Mg3Zn4O7 (R3m), R3m order with 43% unlike pairs
functional: rigid-ion Morse (force field)
volume: 11.8 Å³/atom

ZrTiSi2O8 (P1)
functional: DFT (PBE)
calculated band gap: 4.08 eV

Tl<sub>2</sub>Ga<sub>2</sub>Se<sub>3</sub>Te (P3m1, trigonal)
functional: DFT-LDA
remark: doubtful: the gap is so narrow that the bands may be crossed or inverted
calculated band gap: 0.11 eV

ZrBr<sub>4</sub> (P2/c, monoclinic), +1.5% biaxial strain in the (001) plane
functional: optB86b-vdW
remark: doubtful: the k-points may have missed a band edge, or a crossing of bands
electron effective mass: 3.17 m_e

LiTiO<sub>2</sub> (P4/mmm, tetragonal)
functional: DFT (PBEsol)
elastic constant C13: 81.14 GPa
elastic constant C33: 608.9 GPa
elastic constant C44: 139.5 GPa
Poisson's ratio (Hill average): 0.237
longitudinal speed of sound in a polycrystal: 9.562 km/s
transverse speed of sound in a polycrystal: 5.613 km/s

BeCo3O4 (I-42m)
functional: PET-OMat-S (machine-learned potential)
remark: not the ground state
volume: 10.7 Å³/atom

cubic diamond (C)
functional: DFT (PBE)
lattice constant a: 3.573 Å
density: 3.497 g/cm³
mean distance to the nearest neighbour: 1.547 Å
shortest distance from C to its first shell of neighbours: 1.547 Å
longest distance from C to its first shell of neighbours: 1.547 Å
observed: a = 3.57 Å (diamond, experimental reference value), density 3.51 g/cm³ (diamond, 298 K, type I)

TaNb<sub>6</sub>N<sub>7</sub> (R-3, rhombohedral)
functional: MACE-MPA-0 (machine-learned potential)
formation energy: -0.95 eV/atom

Li<sub>3</sub>CaMnAs<sub>3</sub> (R-3, rhombohedral)
functional: PET-OMat-S (machine-learned potential)
elastic constant C44: 27.91 GPa
Poisson's ratio (Hill average): 0.285
longitudinal speed of sound in a polycrystal: 4.402 km/s
transverse speed of sound in a polycrystal: 2.415 km/s
elastic Debye temperature: 296.4 K

AlB<sub>2</sub>As<sub>3</sub> (P-6m2, hexagonal), at 6 GPa
functional: r2SCAN meta-GGA
density of states within about 0.4 eV of the Fermi level: 0.244 states/eV per atom

Ga2TeSe, sheet, +3% uniaxial strain along a shortest lattice vector
functional: DFT (PBEsol)
remark: doubtful
ionization potential: 5.64 eV

In2GaAsSb2 (Pmn21), +2.4% uniaxial strain along [100]
functional: r2SCANh
calculated band gap: 0.53 eV

LaLuAl2O6 (I-42m), -1.2% biaxial strain in the (100) plane
functional: DFT (PBEsol)
hole mass (harmonic mean over directions): 1.014 m_e
energy relative to the unstrained cell: 4.197 meV/atom
mean in-plane stress, positive in tension: -5.545 GPa

BaSrZr<sub>2</sub>O<sub>6</sub> (R3m, rhombohedral)
functional: DFT (PBE)
calculated band gap: 3.31 eV

AlGaNP (Pm, monoclinic), +2.25% shear strain between [001] and [100]
functional: DFT (PBE)
lowest optical phonon at the zone centre (negative if imaginary): 58.52 cm⁻¹

WMoTe<sub>4</sub>, sheet
functional: r2SCAN meta-GGA
calculated band gap: 1.15 eV

HgCd<sub>3</sub>S<sub>2</sub>Se<sub>2</sub> (P3m1, trigonal), +2% biaxial strain in the (0001) plane
functional: DFT (PBEsol)
volume: 27.2 Å³/atom

TaW2 (Fmmm), +1.2% biaxial strain in the (001) plane
functional: DFT (PBE)
volume: 16.9 Å³/atom

Hf<sub>3</sub>S<sub>4</sub>Se<sub>2</sub>, sheet, -0.75% biaxial strain in its plane
functional: DFT (PBEsol)
remark: doubtful
electron effective mass: 0.38 m_e

MgB<sub>2</sub>SnO<sub>6</sub> (R-3, rhombohedral)
functional: r2SCAN meta-GGA
calculated smallest direct gap: 4.640 eV

In<sub>3</sub>GaSe<sub>3</sub>S, sheet, -0.75% biaxial strain in its plane
functional: DFT (PBE)
calculated smallest direct gap: 1.851 eV

YScN2 (Cm)
functional: PET-OMat-S (machine-learned potential)
formation energy: -1.82 eV/atom

La<sub>2</sub>RuAlO<sub>6</sub> (P4/mmm, tetragonal)
functional: DFT-LDA
density of states within about 0.2 eV of the Fermi level: 0.275 states/eV per atom

TaNbCo4 (P-3m1)
functional: DFT (PBE)
largest spin moment on one atom: 0.850 μB

In2SbF (P-6m2), at 1 GPa
functional: DFT-LDA
volume: 22.2 Å³/atom

Al<sub>4</sub>Se<sub>3</sub>S (P3m1, trigonal)
functional: PBE+D3
hole mass (harmonic mean over directions): 0.463 m_e

MnCoPt<sub>3</sub>Pd<sub>3</sub> (P-4m2, tetragonal)
functional: WC
density of states within about 0.2 eV of the Fermi level: 1.213 states/eV per atom
spin polarisation near the Fermi level: -26.49 %
largest spin moment on one atom: 3.876 μB

YTaO<sub>4</sub> (P-4m2, tetragonal)
functional: MS2
remark: doubtful: it includes the strain energy of another functional's geometry
formation energy: -3.21 eV/atom
observed: YTaO4 (M' monoclinic, P2/c): formation enthalpy -2067 kJ/mol (powder, 298 K, oxide melt solution calorimetry with literature oxide enthalpies)

La<sub>4</sub>PbSb<sub>2</sub> (I-42d, tetragonal), +0.8% biaxial strain in the (001) plane
functional: RPBE
remark: doubtful: the average over energy may be far from the value at the Fermi level itself, and can even change the other way
density of states within about 0.4 eV of the Fermi level: 0.826 states/eV per atom

PdNiAs (P-62m, hexagonal), +3.6% uniaxial strain along [11-20]
functional: DFT (PBE)
density of states within about 0.2 eV of the Fermi level: 0.673 states/eV per atom
energy relative to the unstrained cell: 4.497 meV/atom
uniaxial stress, positive in tension: 2.849 GPa

In<sub>2</sub>SiGeO<sub>7</sub> (Cm, monoclinic), +0.8% uniaxial strain along [001]
functional: DFT (PBEsol)
longest distance from O to its first shell of neighbours: 1.762 Å
mean transverse strain: -0.278 %

wurtzite AlAs (P63mc), on the lattice of GaAs
functional: GFN1-xTB (tight binding)
elastic constant C44: 20.74 GPa
Poisson's ratio (Hill average): 0.200
longitudinal speed of sound in a polycrystal: 4.407 km/s
transverse speed of sound in a polycrystal: 2.698 km/s
elastic Debye temperature: 307.1 K
observed: unstrained AlAs (F-43m): longitudinal speed of sound 5.7 km/s (approximate, derived from GaAs/AlAs superlattice line frequencies with elastic model, along growth axis, Raman folded acoustic phonons); unstrained AlAs (sphalerite, F-43m): Debye temperature 400 K; unstrained AlAs (zincblende, F-43m): Poisson's ratio 0.3